First-principles data

- monoclinic RbAuZrTe3 (space group #11): HSE calculated E_g 0.48 eV
- rhombohedral PbSnTe2 (space group #160): HSE calculated E_g 0.83 eV
- rhombohedral CuVCl3 (space group #167): r²SCAN+U calculated E_g 2.64 eV
- orthorhombic RhIn4 (space group #38): r²SCAN calculated E_g 0.00 eV
- alpha-NaNH2 (space group Fddd): HSE calculated E_g 3.32 eV
- trigonal BaAl2Si2 (space group #164): GGA-PBE calculated E_g 0.00 eV
- orthorhombic NaGaBr2Cl2 (space group #63): HSE calculated E_g 4.38 eV
- monoclinic TlPaF6 (space group #10): HSE calculated E_g 4.48 eV
- monoclinic TlSr2RuO6 (space group #12): r²SCAN calculated E_g 0.74 eV
- cubic Th3Bi4 (space group #220): HSE calculated E_g 0.26 eV
- YAlO3 (space group Pnma): an optimally tuned hybrid with spin-orbit coupling calculated E_g 8.45 eV
- Mo5Ge3C (space group P63/mcm): r²SCAN calculated E_g 0.00 eV
- NiZr2S4 (space group Cm): HSE calculated E_g 0.75 eV
- triclinic Tl3Bi2Mn2Br13 (space group #1): r²SCAN calculated E_g 2.40 eV
- monoclinic MgSn2O5 (space group #8): DD-r²SCANH with spin-orbit coupling calculated E_g 5.11 eV
- monoclinic LiMnO2 (space group #12): r²SCAN+U+rVV10 calculated E_g 1.94 eV
- CaPo (space group Fm-3m): HSEsol calculated E_g 1.99 eV
- tetragonal BaF2 (space group #129): r²SCAN0 calculated E_g 9.58 eV [measured: BaF2 (Fm-3m): band gap = 10.6 eV (probably a direct gap, at 298 K, by two-photon absorption)]
- KCoF3 (space group Pm-3m): r²SCAN+U calculated E_g 3.89 eV
- hexagonal ScMn6Ge6 (space group #191): r²SCAN calculated E_g 0.00 eV
- hexagonal KCdP (space group #194): HSE calculated E_g 1.03 eV
- In2SiSe4 (space group I222): DD-RSH-CAM with spin-orbit coupling calculated E_g 2.15 eV
- orthorhombic Na2HfF6 (space group #70): r²SCAN calculated E_g 8.13 eV
- Si2O3ClF (space group Pc): HSE calculated E_g 7.42 eV